NbWS3Se (C2/m) (-1.5% isotropic strain within the (100) plane) was studied in PBE+D3(BJ), where its lattice constant a equals 25.03 Å, its lattice constant b equals 3.211 Å, its lattice constant c equals 5.563 Å, its density equals 6.874 g/cm³, its mean distance to the nearest neighbour equals 2.434 Å and its shortest distance from Se to its first shell of neighbours equals 2.538 Å.

Li3Ag3PAs (P3m1) (under uniaxial strain of -0.5% in the [0001] direction) was studied in GGA-PBEsol, where its lattice constant a equals 4.390 Å, its lattice constant c equals 7.777 Å, its density equals 5.761 g/cm³, its mean distance to the nearest neighbour equals 2.559 Å, its shortest distance from Ag to its first shell of neighbours equals 2.537 Å and its longest distance from Ag to its first shell of neighbours equals 2.947 Å.

Within GGA-PBEsol, SrBiNO2 (I4/mcm) (under an applied pressure of 2.5 GPa) is found to have a lattice constant a of 5.861 Å, a lattice constant c of 8.409 Å, a density of 7.878 g/cm³, a mean distance to the nearest neighbour of 2.217 Å, a shortest distance from N to its first shell of neighbours of 2.102 Å and a longest distance from N to its first shell of neighbours of 2.102 Å.

Within PBE+D3(BJ), HfMoSe4 (P-3m1) is found to have a lattice constant a of 3.456 Å, a lattice constant c of 25.33 Å, a density of 7.480 g/cm³, a mean distance to the nearest neighbour of 2.604 Å, a shortest distance from Mo to its first shell of neighbours of 2.564 Å and a longest distance from Mo to its first shell of neighbours of 2.568 Å.

HfWCSi (R3m) was studied in GGA-PBEsol, where its lattice constant a equals 3.191 Å, its lattice constant c equals 19.03 Å, its density equals 11.94 g/cm³, its mean distance to the nearest neighbour equals 2.278 Å, its shortest distance from Si to its first shell of neighbours equals 2.611 Å and its longest distance from Si to its first shell of neighbours equals 2.836 Å.

Within r²SCAN, Ca6MgTl (R-3m) (+1.5% biaxial strain in the (0001) plane) is found to have a lattice constant a of 5.889 Å, a lattice constant c of 28.32 Å, a density of 2.748 g/cm³, a mean distance to the nearest neighbour of 3.501 Å, a shortest distance from Tl to its first shell of neighbours of 3.405 Å and a longest distance from Tl to its first shell of neighbours of 3.576 Å.

Within GGA-PBEsol, Ni2AuAg (Pmm2) (-2% uniaxial strain along [100]) is found to have a lattice constant a of 2.662 Å, a lattice constant b of 4.337 Å, a lattice constant c of 4.753 Å, a density of 12.78 g/cm³, a mean distance to the nearest neighbour of 2.656 Å and a shortest distance from Ag to its first shell of neighbours of 2.662 Å.

Experiment gives SrPd2As2 (I4/mmm) a = 4.383, c = 10.179 Å. SrPd2As2 (I4/mmm) was studied in LDA, where its lattice constant a equals 4.323 Å, its lattice constant c equals 10.14 Å, its density equals 7.891 g/cm³, its mean distance to the nearest neighbour equals 2.669 Å, its shortest distance from Pd to its first shell of neighbours equals 2.509 Å and its longest distance from Pd to its first shell of neighbours equals 2.509 Å.

Within GGA-PBEsol, ScIn3Al2N6 (Cm) is found to have a lattice constant a of 12.38 Å, a lattice constant b of 3.364 Å, a lattice constant c of 8.004 Å, a density of 5.424 g/cm³, a mean distance to the nearest neighbour of 1.983 Å and a β of the conventional cell of 104.3 °.

Experimentally, Na3Sb (P63/mmc) has a = 5.36, c = 9.5 Å (α, hexagonal) and a density of 2.67 g/cm³ (Na3As type). Within GGA-PBEsol, hexagonal sodium antimonide (P6_3/mmc) is found to have a lattice constant a of 5.304 Å, a lattice constant c of 9.433 Å, a density of 2.756 g/cm³, a mean distance to the nearest neighbour of 3.100 Å, a shortest distance from Sb to its first shell of neighbours of 3.062 Å and a longest distance from Sb to its first shell of neighbours of 3.445 Å.

Experimentally, BiSCl (Pnma) has a = 7.75, b = 3.994, c = 9.976 Å (powder X-ray diffraction, on the paper's own axes) and a density of 6.04 g/cm³ (298 K, X-ray). demicheleite-(Cl) (bismuth sulfochloride) (Pnma) was studied in PBE+D3(BJ), where its lattice constant a equals 7.780 Å, its lattice constant b equals 3.987 Å, its lattice constant c equals 9.779 Å, its density equals 6.054 g/cm³, its mean distance to the nearest neighbour equals 2.730 Å and its shortest distance from S to its first shell of neighbours equals 2.634 Å.

Ga3AlAs3Sb (P3m1) was studied in GGA-PBEsol, where its lattice constant a equals 4.081 Å, its lattice constant c equals 13.47 Å, its density equals 4.979 g/cm³, its mean distance to the nearest neighbour equals 2.483 Å, its shortest distance from Ga to its first shell of neighbours equals 2.466 Å and its longest distance from Ga to its first shell of neighbours equals 2.642 Å.

RbLiTa2O6 (Pmm2) (under uniaxial strain of +2% in the [100] direction) was studied in GGA-PBEsol, where its lattice constant a equals 4.071 Å, its lattice constant b equals 7.954 Å, its lattice constant c equals 3.989 Å, its density equals 7.077 g/cm³, its mean distance to the nearest neighbour equals 2.030 Å and its shortest distance from Li to its first shell of neighbours equals 1.979 Å.

Within rev-vdW-DF2, ordered MoS0.25Te1.75 (P3m1) is found to have a lattice constant a of 3.487 Å, a lattice constant c of 27.68 Å, a density of 7.459 g/cm³ and a mean distance to the nearest neighbour of 2.682 Å.

Ba2SnTiO6 (Amm2) was studied in GGA-PBEsol, where its lattice constant a equals 8.036 Å, its lattice constant b equals 5.768 Å, its lattice constant c equals 5.792 Å, its density equals 6.645 g/cm³ and its mean distance to the nearest neighbour equals 2.118 Å.

Within GGA-PBEsol, kappa-Hf9W4S is found to have a lattice constant a of 8.584 Å, a lattice constant c of 8.490 Å, a density of 14.55 g/cm³, a mean distance to the nearest neighbour of 2.702 Å, a shortest distance from Hf to its first shell of neighbours of 2.638 Å and a longest distance from Hf to its first shell of neighbours of 3.216 Å.

Within LDA, Pb3ZrTi2O9 (P4mm) (under uniaxial strain of -1% in the [001] direction) is found to have a lattice constant a of 3.940 Å, a lattice constant c of 12.24 Å, a density of 8.325 g/cm³, a mean distance to the nearest neighbour of 2.040 Å, a shortest distance from O to its first shell of neighbours of 1.773 Å and a longest distance from O to its first shell of neighbours of 2.130 Å.

Zr3Ti2O10 (C2/m) was studied in GGA-PBEsol, where its lattice constant a equals 12.20 Å, its lattice constant b equals 3.493 Å, its lattice constant c equals 8.440 Å, its density equals 5.652 g/cm³, its mean distance to the nearest neighbour equals 2.037 Å and its β of the conventional cell equals 120.2 °.

Measurements on LaB6 (Pm-3m) at ambient pressure find a = 4.157 Å (296 K). Measurements on LaB6 (cubic, Pm-3m) at ambient pressure find a density of 4.76 g/cm³ (298 K). LaB6 (lanthanum hexaboride) (Pm-3m) (under an applied pressure of 6 GPa) was studied in r²SCAN, where its lattice constant a equals 4.109 Å, its density equals 4.877 g/cm³, its mean distance to the nearest neighbour equals 1.836 Å, its shortest distance from B to its first shell of neighbours equals 1.639 Å, its longest distance from B to its first shell of neighbours equals 1.746 Å and its change in volume equals -3.101 %.

Measurements on unstrained CuSe (hexagonal, P63/mmc) find a = 3.94, c = 17.26 Å. Measurements on unstrained CuSe (klockmannite, P63/mmc) find a density of 6.128 g/cm³ (298 K, X-ray cell volume). Within GGA-PBEsol, hexagonal copper(II) selenide (+1.6% isotropic strain within the (0001) plane) is found to have a lattice constant a of 4.024 Å, a lattice constant c of 17.06 Å, a density of 5.934 g/cm³, a mean distance to the nearest neighbour of 2.378 Å, a shortest distance from Cu to its first shell of neighbours of 2.323 Å and a longest distance from Cu to its first shell of neighbours of 2.436 Å.

In experiments on unstrained Gd2CuO4 (I4/mmm), a = 3.89, c = 11.8 Å (diffraction). Within GGA-PBE, Gd2CuO4 (gadolinium cuprate) (I4/mmm) (under uniaxial strain of -1% in the [001] direction) is found to have a lattice constant a of 3.918 Å, a lattice constant c of 11.85 Å, a density of 8.070 g/cm³, a mean distance to the nearest neighbour of 2.145 Å, a shortest distance from Cu to its first shell of neighbours of 1.959 Å and a longest distance from Cu to its first shell of neighbours of 1.959 Å.

Within GGA-PBEsol, ordered W0.25Mo0.75 (Pmma) (under uniaxial strain of +1.2% in the [001] direction) is found to have a lattice constant a of 3.129 Å, a lattice constant b of 4.411 Å, a lattice constant c of 8.978 Å, a density of 12.64 g/cm³, a mean distance to the nearest neighbour of 2.704 Å and a shortest distance from W to its first shell of neighbours of 2.704 Å.

TlCrVO4 (Pmmn) was studied in PBE+U, where its lattice constant a equals 6.076 Å, its lattice constant b equals 13.34 Å and its lattice constant c equals 5.125 Å.

Sm2Fe14Ga3C2 (C2/m) was studied in GGA-PBE, where its lattice constant a equals 9.763 Å, its lattice constant b equals 8.649 Å, its lattice constant c equals 6.517 Å and its β of the conventional cell equals 98.30 °.